Crystal, Space group, System, Theory, Result
Mg2Ge2SbP3, #5, -, HSE06, calculated bandgap energy 1.62 eV
Cu2MgIn2S5, #122, -, r²SCAN+rVV10, net spin moment 0.00 μ_B/atom
HfZr4N4, I4/m, -, r²SCAN+rVV10, elongation of the equilibrium morphology 1; flatness of the equilibrium crystal habit 1.08; relative area of the most exposed facet family in the Wulff construction 53 %; average surface energy γ_avg of the Wulff particle 2.00 J m⁻²; E_f of a 5 nm nanoparticle -1.582 eV/atom; Wadell sphericity of the Wulff polyhedron 0.85
ScNiP, Pnma, interstitial S, r²SCAN, S–host binding energy for a single guest atom -2.34 eV; V(host + one S atom) − V(host) 21.7 Å3; net spin moment change of the simulation cell after inserting one sulfur atom 0.00 Bohr magnetons
BaAg2GeTe4, #23, -, HSE06, ΔEf -0.64 eV/atom
MgZr3Zn4, #139, -, r²SCAN, net spin moment 0.00 μ_B/atom
BaGd2Si3O10, #11, -, an estimate of Ce³⁺'s light (r²SCAN+U ΔSCF and a learned potential's force constants), Ce(III) luminescence Stokes shift (est.) 0.34 eV; estimated FWHM of each of the two Ce³⁺ emission bands at room temperature 234 meV
GdAsTe, #62, -, r²SCAN+rVV10, net spin moment 0.00 μ_B/atom
PtSbTe, #61, -, r²SCAN+rVV10, ΔEf -0.41 eV/atom
Zr8C3N4, #12, isolated Ta solute atom, r²SCAN, dissolution energy of tantalum 0.56 eV; ΔH_sol(Ta) at saturation 0.69 eV; volume change per Ta solute atom -4.3 Å3
tetragonal platinous oxide(101) surface, -, -, r²SCAN, E_surf 1.15 J m⁻²
Ca3Pt2Si2, #57, -, r²SCAN, volume per atom 21.4 Å3/atom
AgIn3As2Se2, #115, -, HSE06, "Nv*K* for holes (HSE06) 0.6; smallest eigenvalue of the HSE06 hole effective mass tensor 0.53 m_e; maximum effective mass of holes over all directions with the HSE06 hybrid functional 0.87 m_e; smallest HSE06-calculated vertical energy distance from the hole band to the next band near the VB edge 0.08 eV; assured p-type complexity factor at the HSE06 level 0.6; assured m*_DOS,h (HSE06) 0.45 m_e"
Sr2BN2I, #11, -, an optimally tuned hybrid with spin-orbit coupling, calculated bandgap energy 4.56 eV
hafnium indium carbide MAX phase, #194, -, PBEsol, ΔEf -0.77 eV/atom
monticellite (calcium magnesium orthosilicate), #62, Ru incorporated on the Mg sublattice, the study of a defect in HSE06 (in r²SCAN's lattice), donor level below the CBM (HSE06) 3.17 eV; defect acceptor ionization energy EA − EV calculated with HSE06 5.91 eV; deepest defect level from the nearest band edge (HSE06) 3.17 eV